First-principles data

crystal  space group  case  method  remark  result  experiment
gallium monoarsenide (GaAs)  -  ε_[110] = +2.4%, uniaxial  GFN1-xTB (tight binding)  -  energy relative to the unstrained structure 3.157 meV/atom; uniaxial stress (tension positive) 1.724 GPa  -
VPd2  Immm  -  LDA  -  cell volume per atom 13.5 Å3/atom  volume = 14.18 Å³/atom (diffraction)
Al2Ir  P4/mmm  -  PET-OMAD-S (machine-learned potential)  -  cell volume per atom 16.9 Å3/atom  -
rhombohedral barium metatitanate  -  -  PBEsol  -  unit-cell edge length a 5.635 Å; c-axis lattice parameter 6.923 Å; mass density 6.102 g cm⁻³; average nearest-neighbor distance 2.063 Å; shortest Ba–neighbor distance in the first coordination shell 2.760 Å; first-shell Ba bond distance (max.) 2.888 Å  a = 5.655, c = 6.955 Å (diffraction); BaTiO3 (phase not stated): density = 5.9873 g/cm³ (powder, X-ray density, calcined at 900 C, X-ray diffraction)
TiTaC2  P4/mmm  -  PBEsol  -  electron-phonon resistivity at 300 K 13.6 μΩ-cm  -
AlCuNi  P3m1  -  PBEsol  without LO-TO splitting  highest phonon wavenumber at q = 0 (without LO–TO splitting) 347 1/cm  -
C3Hf4N  Pm-3m  -  PBEsol  -  cell volume per atom 12.0 Å3/atom  -
carbon (C)  Fd-3m  under uniaxial strain of +1.6% in the [001] direction, other dimensions fixed  GW (G₀W₀@PBE)  -  calculated electronic band gap 5.25 eV  unstrained C (diamond, Fd-3m): band gap = 5.45 eV
NiTe  P63/mmc  on the lattice of PdTe  LDA  -  lowest optical-branch frequency at the BZ center (negative for an imaginary mode) 42.00 1/cm  -
MoN2Ti  P-6m2  -  r2SCAN  without LO-TO splitting  highest phonon wavenumber at q = 0 (without LO–TO splitting) 597 1/cm  -
Sn4TeSe3  Pm-3m  -  PBEsol  -  ΘD (elastic) 234.6 K  -
wurtzite cadmium(II) selenide  -  -  PBEsol  -  cell volume per atom 28.2 Å3/atom  volume = 28.05 Å³/atom (diffraction)